DFT results

GeS2 (germanium(IV) sulfide) (space group I-42d)
functional: HSE06 hybrid DFT
calculated smallest direct band-gap energy Eg,dir: 3.88 eV
bandgap calculated with spin–orbit coupling (SOC): 3.78 eV
density: 3.07 g cm⁻³
energy above the convex hull of competing phases: 29 meV per atom
observed: GeS2 (orthorhombic, Fdd2): density = 3.01 g/cm³ (298 K); GeS2 (phase not stated): band gap = 3.4 eV

CsSrAsSe4 (space group P21)
functional: HSE06 hybrid DFT
calculated smallest direct band-gap energy Eg,dir: 2.15 eV

Dy4HfMo3O14 (space group R-3)
functional: r2SCAN+U
remark: 4f levels left out
calculated smallest direct band-gap energy Eg,dir: 1.48 eV

GeWO4 (space group C2/m)
functional: r2SCAN meta-GGA
calculated smallest direct band-gap energy Eg,dir: 0.73 eV

HF (hydrogen fluoride) (space group Cmc21)
functional: HSE06 hybrid DFT
calculated smallest direct band-gap energy Eg,dir: 10.65 eV

Ba1 La2 Mn1 Se5 (space group I4/mcm)
functional: HSE06 hybrid DFT
calculated smallest direct band-gap energy Eg,dir: 1.71 eV

Er1 I1 Te1 (space group Pmmn)
functional: HSE06 hybrid DFT
remark: 4f levels left out
calculated smallest direct band-gap energy Eg,dir: 1.97 eV
bandgap calculated with spin–orbit coupling (SOC): 1.68 eV

Ag2 Ni1 O3 (space group Cm)
functional: HSE06 hybrid DFT
calculated smallest direct band-gap energy Eg,dir: 1.10 eV

Ca1 N6 Sn6 Sr2 (space group R-3)
functional: r2SCAN meta-GGA
calculated smallest direct band-gap energy Eg,dir: 1.45 eV

PdPt2P6 (space group P21/c)
functional: HSE06 hybrid DFT
calculated smallest direct band-gap energy Eg,dir: 1.26 eV

α-PbO2-type stannic oxide (space group Pbcn)
functional: HSE06 hybrid DFT
calculated smallest direct band-gap energy Eg,dir: 3.13 eV
observed: SnO2 (Pbcn): band gap = 3.74 eV (film, optical transmission)

Mg3HgTe4 (space group P-43m)
functional: HSEsol
calculated smallest direct band-gap energy Eg,dir: 1.97 eV
bandgap calculated with spin–orbit coupling (SOC): 1.68 eV
density: 4.89 g cm⁻³
energy above the convex hull of competing phases: 8 meV per atom

MgB2O4 (magnesium metaborate) (space group I41/acd)
functional: HSE06 hybrid DFT
calculated smallest direct band-gap energy Eg,dir: 5.99 eV

BiSbCl6 (space group Pmn21)
functional: r2SCAN meta-GGA
calculated smallest direct band-gap energy Eg,dir: 4.01 eV

K2GaAlSe4 (space group C2/c)
functional: HSE06 hybrid DFT
calculated smallest direct band-gap energy Eg,dir: 3.10 eV

rhombohedral arsenic(III) telluride
functional: HSE06 hybrid DFT
calculated smallest direct band-gap energy Eg,dir: 0.60 eV
observed: As2Te3 (C2/m): band gap = 1.0 eV (298 K)

LiW2O4I2Br3 (space group C2/c)
functional: r2SCAN+rVV10
calculated smallest direct band-gap energy Eg,dir: 0.40 eV

Ge5 S8 Se8 Si3 (space group P222)
functional: HSEsol
calculated smallest direct band-gap energy Eg,dir: 2.56 eV
bandgap calculated with spin–orbit coupling (SOC): 2.45 eV
density: 2.65 g cm⁻³
energy above the convex hull of competing phases: 34 meV per atom

Ag1 Sc1 Se2 (space group R3m)
functional: r2SCAN+rVV10
calculated smallest direct band-gap energy Eg,dir: 1.77 eV

MoS2 (space group P63/mmc)
functional: HSE06+D3
calculated smallest direct band-gap energy Eg,dir: 2.27 eV
density: 5.33 g cm⁻³
energy above the convex hull of competing phases: -258 meV per atom
observed: density = 5.06 g/cm³ (molybdenite)

Sb4B2O9 (space group P21)
functional: HSE06 hybrid DFT
calculated smallest direct band-gap energy Eg,dir: 4.61 eV
bandgap calculated with spin–orbit coupling (SOC): 4.56 eV
density: 3.07 g cm⁻³
energy above the convex hull of competing phases: 31 meV per atom

Hf1 Se4 (space group P21/m)
functional: rev-vdW-DF2
calculated smallest direct band-gap energy Eg,dir: 0.37 eV

Sc1 Se3 Y1 (space group Pnma)
functional: HSE06 hybrid DFT
calculated smallest direct band-gap energy Eg,dir: 2.38 eV

K2 O3 Sn2 (space group R32)
functional: HSE06 hybrid DFT
calculated smallest direct band-gap energy Eg,dir: 1.68 eV

Cu3 Sc1 Te4 Zn1 (space group P-43m)
functional: HSE06 hybrid DFT
calculated smallest direct band-gap energy Eg,dir: 2.12 eV

TmBO3 (space group C2/c)
functional: HSE06 hybrid DFT
remark: 4f levels left out
calculated smallest direct band-gap energy Eg,dir: 7.58 eV

AuAl5S8 (space group F-43m)
functional: r2SCANh
calculated smallest direct band-gap energy Eg,dir: 2.32 eV
density: 3.81 g cm⁻³
energy above the convex hull of competing phases: 51 meV per atom

MnGeO4 (space group P2/c)
functional: HSE06 hybrid DFT
calculated smallest direct band-gap energy Eg,dir: 3.03 eV

Ag1 Cu3 O2 (space group I4132)
functional: r2SCAN+U
calculated smallest direct band-gap energy Eg,dir: 0.72 eV

O15 Y2 Zr6 (space group Amm2)
functional: r2SCAN meta-GGA
calculated smallest direct band-gap energy Eg,dir: 3.91 eV

Bi1 In7 Sb2 Te6 (space group P1)
functional: HSE06 hybrid DFT
calculated smallest direct band-gap energy Eg,dir: 1.03 eV
density: 5.75 g cm⁻³
energy above the convex hull of competing phases: 20 meV per atom

Cu1 La3 O6 (space group P2/m)
functional: r2SCAN+U
calculated smallest direct band-gap energy Eg,dir: 1.40 eV